Simulation summary

GGA-PBEsol gives MnFeCo2 in P4mm (-0.5% uniaxial strain parallel to [100]) (remark: doubtful) a magnetic moment per atom of 0.61 μB per atom. LAK gives VWO5 in Pmn21 ((001)-plane biaxial strain: -2.4%) a magnetic moment per atom of 0.13 μB per atom. GGA-PBEsol predicts that Pd3Ni5 in Pm has a magnetic moment per atom of 0.54 μB per atom. GGA-PBE gives SrNi2Bi2 in P21/m a magnetic moment per atom of 0.00 μB per atom. PBE+U gives SrFe2P4O14 in P-1 a magnetic moment per atom of 0.00 μB per atom. r2SCAN meta-GGA gives MnCuInAl in P4mm a magnetic moment per atom of 0.77 μB per atom. r2SCAN meta-GGA gives B2 CoFe in Pm-3m a magnetic moment per atom of 2.41 μB per atom. As measured, CoFe (Pm-3m) has a saturation moment per atom of 2.4 μB (nearly complete atomic order). GGA-PBE gives MnWO4 (manganese tungstate) in P2/c ((100)-plane biaxial strain: +3%) a magnetic moment per atom of 0.83 μB per atom. PBE+D3(BJ) gives ordered WVS2.5Se1.5 in P3m1 a magnetic moment per atom of 0.14 μB per atom. DFT-LDA predicts that cubic SRO in Pm-3m (remark: not the ground state) has a magnetic moment per atom of 0.23 μB per atom. Experimentally, SrRuO3 (GdFeO3-type orthorhombic perovskite, Pnma) has a saturation moment per atom of 0.32 μB (approximate). GGA-PBEsol gives AlNbCo6 in P4/mmm a magnetic moment per atom of 0.22 μB per atom. HSEsol predicts that VReTe4 in P-6m2 (at 3 GPa) has a magnetic moment per atom of 0.33 μB per atom. PBE+D3(BJ) predicts that GaVO2Se2 in P-6m2 has a magnetic moment per atom of 0.08 μB per atom. GGA-PBEsol predicts that ordered Na0.5Li0.5MnO2 in P2 (-3% uniaxial strain parallel to [001]) has a magnetic moment per atom of 0.00 μB per atom. GGA-PBE predicts that Mn3Sn in P63/mmc (+1% biaxial strain parallel to (0001), zero out-of-plane strain) has a magnetic moment per atom of 1.33 μB per atom. GGA-PBE gives Ca3Ni3Cu5Sn4 in P63mc a magnetic moment per atom of 0.00 μB per atom. GGA-PBEsol gives Fe2GaP in P21 ((001)-plane biaxial strain: +1.5%) a magnetic moment per atom of 0.50 μB per atom. GGA-PBEsol predicts that ordered Ta0.5Nb0.5MoIr2Si2 in Pm (-2.4% biaxial strain parallel to (001), zero out-of-plane strain) has a magnetic moment per atom of 0.01 μB per atom. TPSS gives Heusler MnPd2Sb in Fm-3m a magnetic moment per atom of 1.10 μB per atom. In experiments on MnPd2Sb (Fm-3m), the saturation moment per atom is 1.1 μB (powder). GGA-PBE predicts that BaTi2HfO6 in R32 (at 3 GPa) has a magnetic moment per atom of 0.14 μB per atom. GGA-PBEsol gives Ag2CoAl in P3m1 (remark: doubtful) a magnetic moment per atom of 0.27 μB per atom. GGA-PBE predicts that Mn2AsCl in P4mm ((001)-plane biaxial strain: -1.2%) has a magnetic moment per atom of 0.00 μB per atom. PBE+D3(BJ) gives TiReS3Se in P3m1 a magnetic moment per atom of 0.12 μB per atom. TPSS predicts that C14 Laves phase NbFe2 in P63/mmc ((0001)-plane biaxial strain: -4.5%) (remark: doubtful) has a magnetic moment per atom of 0.24 μB per atom.